First-principles data

crystal; symmetry; system; measured; functional; remark; theoretical band gap [eV]
SnSSe; Cm; -; SnSSe (alloy, P-3m1): band gap 1.59 eV (nanostructure, diffuse reflectance); HSE06@PBE; -; 1.44
Ga₇AlTe₄Se₄; -; two-dimensional structure; -; DFT (PBE); -; 1.25
hexagonal SnKAs; P6₃mc; -; band gap 0.65 eV (powder, diffuse reflectance); HSEsol; -; 0.80
zincblende InP(110) surface; F4̄3m; 6.2 Å film; bulk InP (zincblende, F-43m): band gap 1.41 eV (0 K); PBE+D3; -; 0.56
cubic Na₂SbNbO₆; Fm3̄m; -; -; GW (G0W0 from PBE); -; 4.13
tetragonal ordered Hf₀.₅Ti₀.₅O₂(100) surface; I4̄m2; 7.8 Å film; Hf0.5Ti0.5O2 (orthorhombic, Pbcn): optical gap 3.42 eV (nanostructure, nanocrystalline sputtered film, allowed indirect transition, optical transmission); HSE06 hybrid DFT; -; 4.59
triclinic Si₂GeN₄; P1; -; -; B3LYP; -; 5.94
HfGeO4; Pc; -; -; HSEsol; -; 5.14
monoclinic Nb₂CO₂Se; P2₁; -; -; DFT (PBEsol); doubtful: the gap is so narrow that the bands may be crossed or inverted; 0.04
3R-WS2; R3m; -; optical gap 2.07 eV (3R); DFT-LDA; -; 0.86
monoclinic CuAg₂Co(010) surface; C2/m; 5.4 Å film; -; PW91; -; 0.00
cubic S(001) surface; Pm3̄m; 10.2 Å film; bulk S (Fddd): band gap 2.65 eV (298 K); DFT (PBE); -; 0.00